Simulation summary

trigonal HfTa₅C₆ (space group P3̄m1, #164) / PBEsol / lattice constant a: 3.159 Å / lattice constant c: 15.47 Å / density: 14.34 g/cm³ / mean distance to the nearest neighbour: 2.227 Å
rhombohedral KScO₂ (space group R3̄m, #166), uniaxial strain ∥ [11̄00]: -1.5% / PBEsol / lattice constant c: 18.25 Å / density: 3.600 g/cm³ / mean distance to the nearest neighbour: 2.264 Å / shortest distance from O to its first shell of neighbours: 2.126 Å / longest distance from O to its first shell of neighbours: 2.146 Å / mean transverse strain: 0.319 %; vs experiment: unstrained KScO2 (R-3m): c = 18.3 Å (powder, X-ray diffraction); unstrained KScO2 (α-NaFeO2 type, R-3m): density 3.46 g/cm³ (powder)
rhombohedral Ge₉Si (space group R3m, #160), (0001) plane strained biaxially by -0.5% / PBEsol (remark: doubtful: the gap is so narrow that the bands may be inverted) / hole mass (harmonic mean over directions): 0.039 m_e
orthorhombic CdZn₃STe₃ (space group Pmm2, #25) / r²SCAN+rVV10 / computed band gap: 0.93 eV